Relaxed structures from a DFT study of interstitial Mg in Ga2O3 (R-3c)

They can include metastable forms, forms that only their symmetry keeps from distorting, and reference structures, such as a clean host or a free molecule. Many lattices were held, and may come from another functional.

A supercell with the defect (32 Ga, 1 Mg and 48 O atoms, charge +2), relaxed in r2SCAN:
81
Lattice="-4.9964 -8.6539 0 -9.9927 0 0 -4.9964 -2.8846 -8.9768" pbc="T T T"
Ga -9.994 -8.671 -8.709
Ga -12.506 -4.316 -8.709
Ga -7.479 -4.318 -8.709
Ga -14.989 -8.652 -8.457
O -9.178 -7.086 -7.973
O -11.544 -5.816 -7.974
O -9.257 -4.401 -7.972
O -9.009 -10.088 -7.852
O -14.225 -4.459 -7.851
O -6.745 -2.755 -7.851
O -13.987 -10.103 -7.795
O -16.745 -8.795 -7.793
O -11.706 -8.776 -7.827
O -14.235 -7.059 -7.793
O -6.529 -5.749 -7.828
O -11.743 -2.777 -7.827
Ga -12.482 -7.218 -7.015
Ga -7.494 -7.199 -7.015
Ga -10.004 -2.888 -7.015
Ga -4.997 -2.884 -7.049
Ga -9.994 -5.768 -6.858
Ga -17.495 -10.086 -6.419
Ga -12.496 -10.108 -6.419
Ga -14.977 -5.767 -6.419
O -15.745 -10.251 -5.595
O -10.764 -10.253 -5.613
O -13.231 -8.513 -5.595
O -8.263 -8.496 -5.585
O -15.993 -7.201 -5.594
O -10.879 -7.153 -5.641
O -13.218 -5.907 -5.585
O -8.351 -5.847 -5.642
O -10.749 -4.313 -5.642
O -5.727 -4.198 -5.612
O -13.488 -2.86 -5.611
O -8.498 -2.908 -5.584
Ga -14.99 -8.654 -4.781
Ga -10.013 -8.704 -4.821
Ga -12.524 -4.286 -4.82
Ga -7.442 -4.319 -4.82
Mg -9.993 -5.769 -4.488
Ga -7.462 -7.252 -4.156
Ga -12.544 -7.219 -4.156
Ga -4.996 -2.884 -4.195
Ga -9.973 -2.834 -4.155
O -6.498 -8.678 -3.365
O -11.488 -8.63 -3.393
O -14.259 -7.34 -3.364
O -6.768 -5.631 -3.391
O -3.993 -4.337 -3.383
O -11.722 -3.042 -3.391
O -6.755 -3.025 -3.381
O -9.222 -1.285 -3.364
O -4.241 -1.287 -3.381
O -9.237 -7.225 -3.335
O -11.634 -5.691 -3.335
O -9.107 -4.385 -3.336
Ga -5.009 -5.771 -2.557
Ga -2.491 -1.451 -2.557
Ga -7.49 -1.431 -2.557
Ga -9.992 -5.77 -2.119
Ga -9.982 -8.65 -1.962
Ga -12.492 -4.339 -1.962
Ga -7.504 -4.32 -1.962
Ga -14.989 -8.654 -1.927
O -5.75 -4.479 -1.183
O -8.28 -2.762 -1.15
O -3.24 -2.743 -1.184
O -5.999 -1.435 -1.182
O -13.241 -8.783 -1.126
O -8.243 -8.761 -1.15
O -5.761 -7.079 -1.125
O -13.456 -5.789 -1.149
O -10.977 -1.449 -1.125
O -10.728 -7.137 -1.005
O -8.442 -5.722 -1.003
O -10.808 -4.452 -1.003
Ga -4.997 -2.886 -0.52
Ga -12.507 -7.22 -0.268
Ga -7.48 -7.221 -0.268
Ga -9.992 -2.867 -0.267

A supercell with the defect (64 Ga, 1 Mg and 96 O atoms, charge +2), relaxed in r2SCAN:
161
Lattice="9.9927 -5.7693 -4.4884 0 11.5386 -4.4884 9.9927 5.7693 4.4884" pbc="T T T"
O 8.246 5.9 -7.844
Ga 9.987 5.766 -7.033
Ga 10 2.883 -6.449
Ga 7.493 7.214 -6.435
Ga 12.456 7.211 -6.427
O 9.241 -1.566 -5.614
O 8.984 1.46 -5.603
O 11.731 2.756 -5.614
O 9.248 4.454 -5.618
O 6.489 5.756 -5.598
O 11.498 5.77 -5.602
O 9.225 7.074 -5.601
O 14.221 7.062 -5.65
O 6.728 8.786 -5.615
O 11.71 8.795 -5.617
O 9.002 10.1 -5.606
Ga 14.989 8.654 -4.995
Ga 9.997 0.004 -4.786
Ga 7.54 4.346 -4.813
Ga 12.483 4.326 -4.788
Ga 4.99 8.656 -4.786
Ga 9.979 8.655 -4.783
Mg 4.996 2.885 -4.489
Ga 9.988 -2.879 -4.19
Ga 7.534 1.413 -4.164
Ga 12.485 1.454 -4.194
Ga 14.991 5.744 -4.219
Ga 5.003 5.818 -4.165
Ga 9.991 5.776 -4.191
Ga 2.491 10.086 -4.194
Ga 7.492 10.09 -4.189
Ga 12.468 10.107 -4.219
Ga 17.508 10.111 -4.219
O 15.804 7.33 -3.47
O 13.436 8.611 -3.47
O 15.728 10.021 -3.47
O 10.967 -4.326 -3.366
O 8.252 -3.012 -3.364
O 5.756 -1.281 -3.374
O 10.745 -1.303 -3.375
O 8.481 -0.013 -3.36
O 13.471 0.025 -3.36
O 10.739 1.317 -3.376
O 8.23 3.028 -3.379
O 13.248 3.023 -3.372
O 10.973 4.336 -3.363
O 15.976 4.332 -3.356
O 3.256 5.614 -3.379
O 8.224 5.626 -3.375
O 13.262 5.652 -3.361
O 10.737 7.341 -3.357
O 5.764 7.352 -3.36
O 3.482 8.642 -3.376
O 8.475 8.653 -3.364
O 18.452 8.659 -3.361
O 0.75 9.962 -3.372
O 5.749 9.958 -3.375
O 10.753 9.96 -3.356
O 3.235 11.654 -3.36
O 8.256 11.661 -3.366
O 13.253 11.651 -3.361
O 13.227 -3.016 -3.328
O 5.756 1.426 -3.343
O 3.353 2.957 -3.343
O 5.88 4.272 -3.343
O 5.991 12.963 -3.327
Ga 12.473 -1.412 -2.551
Ga 4.979 11.508 -2.551
Ga 7.497 -1.449 -2.528
Ga 9.994 2.887 -2.542
Ga 14.988 2.891 -2.544
Ga 2.496 7.212 -2.542
Ga 7.499 7.218 -2.528
Ga 12.467 7.202 -2.546
Ga 17.507 7.196 -2.545
Ga 9.998 11.536 -2.545
Ga 14.992 11.564 -2.546
Ga 14.989 8.654 -2.362
Ga 4.996 2.885 -2.128
Ga 12.486 4.321 -1.961
Ga 12.488 12.988 -1.961
Ga 4.993 -0.025 -1.943
Ga 9.987 0.003 -1.944
Ga 15.006 0.031 -1.938
Ga 2.478 4.343 -1.944
Ga 7.517 4.337 -1.944
Ga 17.489 4.327 -1.947
Ga 4.997 8.648 -1.944
Ga 9.991 8.652 -1.947
Ga 7.512 12.951 -1.938
O 13.994 -1.424 -1.162
O 6.758 14.554 -1.161
O 4.008 -1.454 -1.133
O 6.732 -0.112 -1.128
O 11.729 -0.122 -1.123
O 16.75 -0.116 -1.129
O 9.232 1.578 -1.133
O 14.236 1.581 -1.114
O 19.235 1.577 -1.118
O 1.533 2.88 -1.128
O 11.51 2.886 -1.125
O 16.503 2.897 -1.113
O 9.248 4.198 -1.133
O 14.221 4.187 -1.129
O 1.732 5.91 -1.133
O 6.723 5.887 -1.128
O 11.761 5.913 -1.115
O 16.729 5.925 -1.11
O 4.009 7.207 -1.133
O 9.012 7.203 -1.126
O 14.105 7.267 -1.146
O 6.737 8.515 -1.118
O 11.755 8.511 -1.11
O 16.632 8.582 -1.146
O 14.229 10.113 -1.147
O 4.233 10.219 -1.123
O 9.246 10.222 -1.113
O 6.514 11.513 -1.129
O 11.504 11.552 -1.129
O 9.24 12.842 -1.114
O 14.229 12.82 -1.115
O 11.733 14.551 -1.126
O 4.257 1.518 -1.019
O 6.549 2.928 -1.019
O 4.182 4.209 -1.019
Ga 2.477 1.428 -0.27
Ga 7.517 1.432 -0.27
Ga 12.493 1.449 -0.3
Ga 17.494 1.453 -0.295
Ga 14.983 5.721 -0.324
Ga 4.994 5.794 -0.27
Ga 9.994 5.763 -0.298
Ga 7.5 10.084 -0.294
Ga 12.451 10.126 -0.325
Ga 9.997 14.417 -0.3
Ga 10.006 2.884 0.294
Ga 14.995 2.883 0.297
Ga 7.502 7.212 0.299
Ga 12.445 7.193 0.324
Ga 9.988 11.535 0.297
Ga 4.997 2.884 0.506
O 10.983 1.439 1.117
O 15.977 1.454 1.132
O 8.275 2.744 1.128
O 13.257 2.753 1.125
O 10.76 4.464 1.112
O 8.487 5.769 1.113
O 13.496 5.782 1.109
O 5.759 7.089 1.122
O 10.737 7.085 1.129
O 8.254 8.783 1.125
O 11.001 10.079 1.114
O 8.26 11.398 1.132
O 10.744 13.105 1.125
O 5.764 4.477 1.161
Ga 7.529 4.328 1.937
Ga 12.492 4.325 1.946
Ga 9.985 8.655 1.96
Ga 9.998 5.773 2.544
O 9.018 4.326 3.365
O 11.739 5.639 3.355

A supercell with the defect (32 Ga, 1 Mg and 48 O atoms, charge +2), relaxed in HSE06:
81
Lattice="-4.9859 -8.6358 0 -9.9717 0 0 -4.9859 -2.8786 -8.9693" pbc="T T T"
Ga -9.974 -8.653 -8.698
Ga -12.48 -4.307 -8.698
Ga -7.463 -4.31 -8.698
Ga -14.958 -8.634 -8.439
O -9.16 -7.073 -7.964
O -11.52 -5.801 -7.965
O -9.236 -4.391 -7.963
O -13.961 -10.08 -7.788
O -8.992 -10.068 -7.847
O -16.708 -8.774 -7.786
O -11.682 -8.754 -7.822
O -14.205 -7.047 -7.786
O -6.518 -5.739 -7.823
O -14.195 -4.449 -7.847
O -11.715 -2.773 -7.822
O -6.73 -2.75 -7.846
Ga -4.986 -2.878 -7.05
Ga -12.456 -7.202 -7.013
Ga -7.478 -7.185 -7.013
Ga -9.982 -2.882 -7.013
Ga -9.973 -5.755 -6.857
Ga -17.458 -10.065 -6.411
Ga -12.47 -10.086 -6.411
Ga -14.946 -5.756 -6.411
O -15.713 -10.227 -5.591
O -10.742 -10.228 -5.611
O -13.205 -8.498 -5.591
O -8.247 -8.481 -5.581
O -15.956 -7.187 -5.59
O -10.855 -7.14 -5.637
O -13.192 -5.893 -5.581
O -8.333 -5.832 -5.638
O -10.729 -4.304 -5.639
O -5.717 -4.192 -5.61
O -13.457 -2.855 -5.609
O -8.478 -2.901 -5.58
Ga -9.991 -8.686 -4.823
Ga -14.958 -8.636 -4.779
Ga -12.499 -4.278 -4.822
Ga -7.427 -4.309 -4.822
Mg -9.972 -5.757 -4.485
Ga -4.986 -2.878 -4.191
Ga -12.517 -7.205 -4.149
Ga -7.445 -7.236 -4.149
Ga -9.953 -2.828 -4.148
O -6.487 -8.659 -3.361
O -11.466 -8.613 -3.391
O -14.227 -7.322 -3.361
O -6.752 -5.621 -3.39
O -3.988 -4.327 -3.381
O -11.698 -3.033 -3.39
O -6.739 -3.016 -3.38
O -9.202 -1.286 -3.36
O -4.232 -1.287 -3.38
O -9.215 -7.21 -3.332
O -11.611 -5.682 -3.333
O -9.089 -4.374 -3.333
Ga -4.998 -5.758 -2.56
Ga -7.474 -1.428 -2.56
Ga -2.487 -1.449 -2.56
Ga -9.972 -5.759 -2.114
Ga -9.962 -8.632 -1.958
Ga -12.466 -4.329 -1.958
Ga -7.488 -4.311 -1.958
Ga -14.958 -8.636 -1.92
O -5.74 -4.467 -1.184
O -3.236 -2.74 -1.184
O -5.983 -1.433 -1.183
O -13.214 -8.764 -1.124
O -8.229 -8.741 -1.148
O -5.75 -7.065 -1.124
O -13.426 -5.775 -1.148
O -8.262 -2.76 -1.149
O -10.953 -1.446 -1.124
O -10.708 -7.123 -1.008
O -8.424 -5.713 -1.006
O -10.784 -4.441 -1.007
Ga -4.987 -2.88 -0.532
Ga -12.482 -7.204 -0.273
Ga -7.465 -7.207 -0.273
Ga -9.97 -2.861 -0.273

A supercell with the defect (32 Ga, 1 Mg and 48 O atoms, charge +2), relaxed in PBEsol:
81
Lattice="-5.0039 -8.667 0 -10.0078 0 0 -5.0039 -2.889 -8.9679" pbc="T T T"
Ga -10.01 -8.685 -8.694
Ga -12.525 -4.322 -8.694
Ga -7.49 -4.325 -8.694
Ga -15.011 -8.665 -8.425
O -9.189 -7.095 -7.974
O -11.562 -5.828 -7.975
O -9.274 -4.404 -7.972
O -14.006 -10.119 -7.786
O -9.021 -10.103 -7.845
O -16.773 -8.809 -7.784
O -11.724 -8.792 -7.819
O -14.257 -7.066 -7.784
O -6.537 -5.756 -7.82
O -14.246 -4.467 -7.843
O -11.763 -2.779 -7.819
O -6.757 -2.758 -7.843
Ga -5.004 -2.889 -7.053
Ga -12.499 -7.231 -7.014
Ga -7.505 -7.208 -7.014
Ga -10.021 -2.892 -7.014
Ga -10.009 -5.776 -6.865
Ga -17.522 -10.102 -6.404
Ga -12.514 -10.123 -6.404
Ga -14.999 -5.776 -6.404
O -15.768 -10.268 -5.59
O -10.778 -10.271 -5.609
O -13.251 -8.526 -5.59
O -8.276 -8.507 -5.579
O -16.018 -7.212 -5.589
O -10.899 -7.166 -5.641
O -13.235 -5.918 -5.58
O -8.36 -5.857 -5.642
O -10.766 -4.316 -5.642
O -5.735 -4.203 -5.608
O -13.511 -2.865 -5.606
O -8.514 -2.912 -5.577
Ga -15.013 -8.667 -4.785
Ga -10.029 -8.716 -4.827
Ga -12.542 -4.293 -4.826
Ga -7.454 -4.326 -4.826
Mg -10.008 -5.778 -4.485
Ga -5.004 -2.888 -4.184
Ga -7.474 -7.263 -4.144
Ga -12.562 -7.229 -4.144
Ga -9.987 -2.839 -4.142
O -6.505 -8.691 -3.363
O -11.503 -8.643 -3.392
O -14.282 -7.353 -3.361
O -6.781 -5.637 -3.389
O -3.998 -4.344 -3.381
O -11.741 -3.049 -3.39
O -6.765 -3.03 -3.379
O -9.238 -1.285 -3.361
O -4.249 -1.288 -3.379
O -9.25 -7.24 -3.327
O -11.657 -5.698 -3.327
O -9.118 -4.389 -3.328
Ga -5.017 -5.78 -2.566
Ga -2.494 -1.454 -2.566
Ga -7.502 -1.432 -2.565
Ga -10.008 -5.78 -2.104
Ga -9.995 -8.663 -1.955
Ga -12.511 -4.348 -1.955
Ga -7.517 -4.325 -1.955
Ga -15.012 -8.667 -1.917
O -8.253 -8.776 -1.151
O -5.759 -4.49 -1.186
O -8.292 -2.764 -1.151
O -3.243 -2.746 -1.186
O -6.011 -1.436 -1.183
O -13.259 -8.798 -1.127
O -5.77 -7.088 -1.126
O -13.48 -5.799 -1.149
O -10.995 -1.452 -1.125
O -10.742 -7.152 -0.997
O -8.455 -5.727 -0.994
O -10.827 -4.461 -0.995
Ga -5.005 -2.891 -0.544
Ga -12.526 -7.231 -0.275
Ga -7.492 -7.233 -0.275
Ga -10.007 -2.871 -0.275
